| Crystal | Symmetry | Case | Method | Remark | Volume [Å³/atom] | expt. |
|---|---|---|---|---|---|---|
| AgPtCaSr | C2 | - | r²SCAN | - | 26.5 | - |
| Pt3HfS8 | P-3m1 | (0001)-plane biaxial strain: +1.5% | optB88-vdW | - | 20.2 | - |
| AgAlO2 | Pna21 | - | SevenNet-0 (machine-learned potential) | - | 13.2 | volume = 12.73 Å³/atom (diffraction) |
| GaIn4AsSb4 | Imm2 | (001)-plane biaxial strain: -2.4% | r²SCAN | - | 31.7 | - |
| LiO | P42/mnm | external pressure of 12 GPa | r²SCAN+D3(BJ)-ATM | - | 7.7 | LiO (P63/mmc) at ambient pressure: volume = 8.37 Å³/atom (diffraction) |
| WC-type ZrSe | - | - | PBEsol | - | 19.4 | - |
| Mn8Pd | I4/mmm | - | HISS | - | 10.9 | - |
| Zr2CO | R3m | - | PBEsol | - | 12.5 | - |
| Zn3HgS2Se2 | Pm | - | r²SCAN | - | 22.6 | - |
| SnMg3K2P4 | C222 | - | r²SCAN | - | 25.8 | - |
| MnCdS2 | Pmm2 | - | r²SCAN+rVV10 | not the ground state | 23.4 | - |
| GaW4Ge | P4/mmm | - | PBEsol | - | 15.2 | - |
| ZnBa3O | Pm-3m | - | r²SCAN | - | 32.5 | - |
| AuLi4Br5 | R3m | - | vdW-DF-cx | - | 26.7 | - |
| Sn2Si3C4Ge | R3m | external pressure of 4.5 GPa | HSE06 | - | 14.0 | - |
| Al4Ga3InP8 | R3m | - | GFN1-xTB (tight binding) | - | 22.3 | - |
| Al2ZnCu4Sc | P4/mmm | - | r²SCAN | - | 13.8 | - |
| InNa2SbBr6 | R3 | - | MACE-MPA-0 (machine-learned potential) | - | 35.2 | - |
| AlNaSbH | P63mc | - | r²SCAN | - | 22.3 | - |
| BeZnPb2As4 | I-4 | - | r²SCAN | - | 25.0 | - |
| MgCs2H4 | I4/mmm | - | vdW-DF2 | - | 20.4 | MgCs2H4 (Pnma): volume = 23.59 Å³/atom (diffraction) |
| r-BN | R3m | +2% strain applied along the [11-20] axis | LDA | - | 8.8 | unstrained BN (F-43m): volume = 5.91 Å³/atom (diffraction) |
| Al2RuY | Cmcm | - | r²SCAN | - | 18.9 | - |
| CdMgGe2P3As | P1 | - | HSE06 | - | 22.9 | - |